Computed values

crystal  space group  functional  remark  highest spin moment of any atom [μB]  measured
Cu2MnSiS4  I-42m  LDA  -  4.391  Cu2MnSiS4 (Pmn21): ordered moment 4.1 μB (for Mn, give or take 0.1, at 2 K, by neutron diffraction, on a powder)
Ga2Al6B8CN15  P1  TM  doubtful: the moment doesn't fit the electron count, so bands are partly filled on this k-mesh  0.204  -